{"compound": "CrTcF6", "space_group": "C2/m", "method": "HSE06", "computed minimum direct band gap [eV]": 1.73}
{"compound": "Na2Pb3NpS6", "space_group": "C2/m", "method": "r2SCAN+rVV10", "computed minimum direct band gap [eV]": 1.41, "computed electronic band gap E_g with SOC included [eV]": 1.18}
{"compound": "SrCrF5", "space_group": "P2_1/c", "method": "HSE06", "computed minimum direct band gap [eV]": 5.14}
{"compound": "Li3Fe3O8", "space_group": "C2/m", "method": "HSE06", "computed minimum direct band gap [eV]": 2.04}
{"compound": "Ba3Ti3O6(BO3)2", "space_group": "P-62m", "method": "GW (G0W0@r2SCAN)", "computed minimum direct band gap [eV]": 4.69, "Z_VBM": 0.74, "quasiparticle weight at the conduction band minimum": 0.74, "computed electronic band gap E_g with SOC included [eV]": 4.13, "computed lowest direct bandgap including spin-orbit interaction [eV]": 4.68}
{"compound": "Ba3Tb2O5Cl2", "space_group": "I4/mmm", "method": "GW (G0W0@r2SCAN)", "remark": "4f levels left out", "computed minimum direct band gap [eV]": 5.71, "Z_VBM": 0.77, "quasiparticle weight at the conduction band minimum": 0.84}
{"compound": "RbEuAsS3", "space_group": "P2_1/c", "method": "HSE06", "computed minimum direct band gap [eV]": 2.08, "measured": "band gap 2.0 eV"}
{"compound": "K2Cu2UTe4", "space_group": "C2/m", "method": "HSE06", "computed minimum direct band gap [eV]": 1.20}
{"compound": "Ag2RuF6", "space_group": "P4/mnc", "method": "HSE06", "computed minimum direct band gap [eV]": 2.53}
{"compound": "TlPbBr2Cl", "space_group": "Cmcm", "method": "r2SCAN+rVV10", "computed minimum direct band gap [eV]": 3.04, "computed electronic band gap E_g with SOC included [eV]": 2.38}
{"compound": "C9H24Al2N2", "space_group": "P2/c", "method": "HSE06", "computed minimum direct band gap [eV]": 6.30, "computed electronic band gap E_g with SOC included [eV]": 6.29}
{"compound": "K6CdBr8", "space_group": "Fm-3m", "method": "HSE06", "computed minimum direct band gap [eV]": 4.68, "computed electronic band gap E_g with SOC included [eV]": 4.60}
{"compound": "kesterite Ag2ZnGeS4", "space_group": "I-4", "method": "GW (G0W0@r2SCAN)", "computed minimum direct band gap [eV]": 2.22, "Z_VBM": 0.76, "quasiparticle weight at the conduction band minimum": 0.80, "computed electronic band gap E_g with SOC included [eV]": 2.21, "computed lowest direct bandgap including spin-orbit interaction [eV]": 2.21, "measured": "Ag2ZnGeS4 (phase not stated): band gap 2.5 eV (powder); Ag2ZnGeS4 (tetragonal, I-42m): band gap 2.5 eV"}
{"compound": "RbTcF8", "space_group": "P4/nmm", "method": "HSE06", "computed minimum direct band gap [eV]": 2.62, "computed electronic band gap E_g with SOC included [eV]": 2.58}
{"compound": "ZnRhPuO6", "space_group": "P-31c", "method": "HSE06", "computed minimum direct band gap [eV]": 1.82}
{"compound": "K2SrHgCl6", "space_group": "R3", "method": "HSE06", "computed minimum direct band gap [eV]": 4.50, "computed electronic band gap E_g with SOC included [eV]": 4.24, "computed lowest direct bandgap including spin-orbit interaction [eV]": 4.46}
{"compound": "C13H10N4S", "space_group": "C2/c", "method": "HSE06", "computed minimum direct band gap [eV]": 2.25, "computed electronic band gap E_g with SOC included [eV]": 2.25}
{"compound": "SrSiN2", "space_group": "I-42d", "method": "r2SCAN", "computed minimum direct band gap [eV]": 3.95, "measured": "SrSiN2 (P21/c): band gap 4.2 eV (powder, diffuse reflectance)"}
{"compound": "NaInPo2", "space_group": "I4/mcm", "method": "HSE06", "computed minimum direct band gap [eV]": 0.97, "computed electronic band gap E_g with SOC included [eV]": 0.29, "computed lowest direct bandgap including spin-orbit interaction [eV]": 0.38}
{"compound": "Li3CuSe2", "space_group": "Ibam", "method": "HSE06", "computed minimum direct band gap [eV]": 3.15, "computed electronic band gap E_g with SOC included [eV]": 3.12}
{"compound": "Pb6In10S21", "space_group": "C2/m", "method": "HSE06", "computed minimum direct band gap [eV]": 1.81, "computed electronic band gap E_g with SOC included [eV]": 1.61, "computed lowest direct bandgap including spin-orbit interaction [eV]": 1.69}
{"compound": "MgGa4O7", "space_group": "C2/c", "method": "HSE06", "computed minimum direct band gap [eV]": 4.51, "computed electronic band gap E_g with SOC included [eV]": 4.51}
{"compound": "C10H18O2", "space_group": "P2_1", "method": "HSE06", "computed minimum direct band gap [eV]": 5.47, "computed electronic band gap E_g with SOC included [eV]": 5.43}
{"compound": "Mg4Co5Te3O18", "space_group": "C2/c", "method": "r2SCAN+U", "computed minimum direct band gap [eV]": 2.34, "computed electronic band gap E_g with SOC included [eV]": 2.34}